Crystal, Symmetry, System, expt., Method, Remark, Atomic volume [Å3/atom]
SrBe2N2, I4/mcm, -, volume = 11.93 Å³/atom (diffraction), LAK, -, 12.1
NaLiS, P42/mmc, -, -, SCAN+rVV10, -, 19.4
Cd6HfO8, Fm-3m, -, -, MACE-MPA-0 (machine-learned potential), -, 14.4
NaRuF6, R-3, -1% (0001) biaxial strain, -, PET-OMat-S (machine-learned potential), doubtful: it relaxed to a cell whose proportions differ from the given one's by over 8%, 16.8
HP1-silicon disulfide, -, -, SiS2 (I-42d): volume = 21.34 Å³/atom (diffraction), DFT (LDA), -, 21.5
PbWF6, Fm-3m, -, -, DFT-PBEsol, -, 21.4
IrNi2InB, P4/mmm, -, -, DFT-PBEsol, -, 12.5
Ru2Rh, R32, -, -, DFT (r2SCAN), -, 13.5
TaNbV2Al2, Imm2, -, -, DFT (r2SCAN), -, 15.5
Sc2SeP, R-3m, -, -, MACE-MPA-0 (machine-learned potential), -, 19.6
Mg3Zn4Te7, R3m, -, -, PET-OMat-S (machine-learned potential), -, 31.6
Sr2Y2AgAuSe6, Amm2, -, -, DFT-PBEsol, -, 24.5
AuYTe2, R3m, -, -, r2SCAN+D3(BJ), -, 33.8
Mg4LaAg, P4/mmm, -, -, DFT (r2SCAN), -, 23.6
Mg2Cd3S5, Imm2, +2% (100) biaxial strain, -, DFT (LDA), -, 23.8
CuCl3, C2/m, -2.4% uniaxial deformation along [001], -, r2SCAN+D3(BJ), -, 21.3